We ran LDA on SnCdO2 [Cm] and found that its calculated minimum direct energy gap is 0.988 eV.

We ran PET-OMat-S+D3(BJ) (machine-learned potential) on Sc2InAlN4 [C2/m] (+1.5% shear strain between [100] and [010]) and found that its energy difference ΔE with respect to the unstrained lattice is 0.712 meV per atom and its σ_shear is 1.412 GPa.

When a 2D sheet of NbSSe (on the lattice of MoSSe) is calculated with GGA-PBEsol, the lowest ω_opt(Γ) (< 0 if imaginary) is 163.6 cm^-1.

We ran GGA-PBEsol on Ga4Al2P5As [Pmm2] and found that its hole effective mass (harmonic mean over directions) is 0.233 m_e, its G_VRH is 48.80 GPa, its VRH Young's modulus is 122.4 GPa, its VRH Poisson's ratio is 0.254 and its empirical-model Hv is 7.368 GPa.

We ran PET-OMat-S (machine-learned potential) on NiFe2 [Fm-3m] and found that its bulk modulus is 121 GPa. As measured, NiFe2 (alloy, Fm-3m) has a bulk modulus of 101.6 GPa (298 K, adiabatic).

We ran LDA on a sheet of HfSSe (+2.25% biaxial strain in its plane) and found that its electron effective mass m* is 0.39 m_e.

We ran GGA-PBEsol on ordered Sc0.875Al0.125N [C2/m] and found that its lowest ω_opt(Γ) (< 0 if imaginary) is 170.4 cm^-1.

We ran GGA-PBEsol on Mg3SbBi [P3m1] (-0.8% biaxial strain in the (0001) plane) (remark: without LO-TO splitting) and found that its maximum zone-center phonon frequency (no LO-TO splitting) is 243 cm^-1.

We ran PET-OMAD-S (machine-learned potential) on MgLa6Ga [P4/mmm] and found that its G_VRH is 12.73 GPa, its VRH Young's modulus is 34.05 GPa, its c11 is 49.85 GPa, its c12 is 30.59 GPa, its c13 is 25.63 GPa and its c33 is 50.11 GPa.

We ran WC on EuTe [Fm-3m] and found that its net magnetization is 3.49 μ_B/atom.

When ordered Sn0.5Si0.5O2 [Cmmm] (+1% biaxial strain in the (010) plane) is calculated with GGA-PBE, the calculated band-gap energy is 1.65 eV.

We ran PBE+D3(BJ) on HfZrSn2S8 [Pm] (+2% biaxial strain in the (001) plane) and found that its V/N is 22.9 Å3/atom.